- ilmenite TiNiO₃: HSEsol volume 9.8 A^3/atom [measured: volume = 10.11 Å³/atom (diffraction)]
- monoclinic GaTe (C2/m): MS2 longitudinal velocity of sound 2.26 km/s, shear sound velocity 1.39 km/s, Debye temperature θD 124 K [measured: Debye temperature = 158 K (monoclinic)]
- rock-salt HfN: MACE-MPA-0 (a learned potential that was trained on PBE), at its own relaxed structure and not DFT's ΔHf -1.76 eV per atom [measured: formation enthalpy = -373.6 kJ/mol (298.15 K)]
- B1 LaSe: MS2 volume 27.8 A^3/atom [measured: volume = 27.60 Å³/atom (diffraction)]
- chalcopyrite AlCuS₂: BEEF-vdW a 5.374 Å, c-axis lattice parameter 10.570 Å [measured: a = 5.323, c = 10.44 Å (chalcopyrite, 298 K)]
- zhangpeishanite (BaClF): optB86b-vdW single-crystal elastic constant C33 67.7 GPa, single-crystal elastic constant C44 20.9 GPa, single-crystal elastic constant C66 25.9 GPa [measured: C33 = 65.6 GPa (sound velocities), C44 = 20.4 GPa (sound velocities), C66 = 23.8 GPa (sound velocities)]
- orthorhombic TaBiO₄, r²SCAN-relaxed geometry: r2SCAN with spin-orbit coupling computed minimum direct band gap 3.27 eV [measured: TaBiO4 (P-1): band gap = 2.77 eV (powder, UV-visible diffuse reflectance)]
- chalcopyrite CuGaS2 (I-42d): r2SCAN, harmonic highest Γ phonon frequency (with NAC) 390 cm-1
- InBa₃S₄Cl (I4/mcm): HSEsol volume 27.2 A^3/atom [measured: volume = 27.93 Å³/atom (296 K, diffraction)]
- BaB6 (Pm-3m), on the r2SCAN structure: HISS computed E_gap 0.55 eV
- SmCrO3 (Pnma): r2SCAN+D3 a 5.507 Å, b lattice parameter 7.617 Å, c-axis lattice parameter 5.330 Å [measured: a = 5.482, b = 7.632, c = 5.363 Å (orthorhombic perovskite, Pnma setting, powder XRD, on the paper's own axes)]
- beryllium iodide BeI₂ (I4₁/acd): AM05 (remark: it relaxed far from the starting structure) volume 39.4 A^3/atom [measured: volume = 33.01 Å³/atom (diffraction)]
- orthorhombic FeLuO₃ (Pnma): rev-vdW-DF2 a 5.592 Å, b lattice parameter 7.539 Å, c-axis lattice parameter 5.176 Å [measured: a = 5.547, b = 7.565, c = 5.213 Å (diffraction, on the paper's own axes)]
- Cr2GeC MAX phase (P63/mmc): PBE+D3 (remark: in its own antiferromagnetic order) magnetization M 0.00 μB per atom
- ZrPd (Cmcm): PET-MAD (a learned potential that was trained on r2SCAN), at its own relaxed structure and not DFT's volume 19.1 A^3/atom
- TlBiS2 (R-3m): r2SCAN+D4 a 4.108 Å, c-axis lattice parameter 22.288 Å [measured: a = 4.1, c = 21.9 Å (x-ray diffraction)]
- calcium fluoride CaF₂ (Fm3̄m): PBE high-frequency dielectric constant 2.26 [measured: electronic permittivity = 2.05 (fluorite, 300 K, FT-IR reflectivity and transmittance with Lorentz fit)]
- strontium cobalt oxide Sr₂Co₂O₅ (Ima2): r2SCAN+rVV10 cohesive energy 5.28 eV per atom
- monticellite (MgCaSiO₄): r2SCAN+rVV10 cohesive energy 6.15 eV per atom
- calcium oxide CaO: revPBE computed minimum direct band gap 4.12 eV [measured: smallest direct gap = 6.88 eV (NaCl structure, 2 K, at X)]
- beta-Na2S2 (P63/mmc): revPBE ΔHf -0.81 eV per atom [measured: formation enthalpy = -398 kJ/mol (powder, 298.15 K, experimental value quoted from the National Bureau of Standards tables)]
- B27 FeB: rVV10 K0 288 GPa [measured: bulk modulus = 248 GPa (powder, X-ray diffraction in a diamond anvil cell to 24 GPa)]
- KYTe₂O₆ (Pnma): B3LYP a 14.008 Å, b lattice parameter 6.043 Å, c-axis lattice parameter 9.007 Å [measured: a = 13.563, b = 5.991, c = 8.56 Å (298 K, diffraction, on the paper's own axes)]
- D019 Al₃La: AM05 volume 21.6 A^3/atom